DFT results

Task: estimate the mBEEF result for orthorhombic cesium palladium telluride (Cs$_{2}$PdTe$_{2}$) in Immm.
Answer: energy of formation -1.01 eV per atom

Q: What does PBEsol give for monoclinic MnSnNi$_{10}$ intermetallic in C2/m?
A: The net moment is 0.59 μB per atom.

Task: estimate the WC result for tetragonal AgNi$_{2}$Ga intermetallic in P4/mmm.
Answer: density of states within about 0.4 eV of the Fermi level 0.546 states/eV per atom

Q: What does HISS give for tetragonal PtAl intermetallic in P4/nmm?
A: The calculated band gap is 0.00 eV.
Measurements on PtAl (cubic chiral B20 (FeSi type), P213) find a band gap of 0 eV (metallic, no gap).

Q: What does r²SCAN+SOC give for Mg2AuAg in Fm-3m?
A: The energy of formation is -0.44 eV per atom.

Task: estimate the MACE-MPA-0 (machine-learned potential) result for tetragonal hafnium tungsten oxide (HfWO$_{4}$) in I4$_{1}$md (remark: without LO-TO splitting).
Answer: top optical phonon 674 cm⁻¹

Task: estimate the HSE06+D3(BJ) result for orthorhombic indium oxide chloride in Pmmn.
Answer: calculated smallest direct gap 4.364 eV

Task: estimate the PET-MAD-S 1.6 (machine-learned potential) result for tetragonal KGaPo$_{2}$ in I4/mcm.
Answer: energy of formation -0.67 eV per atom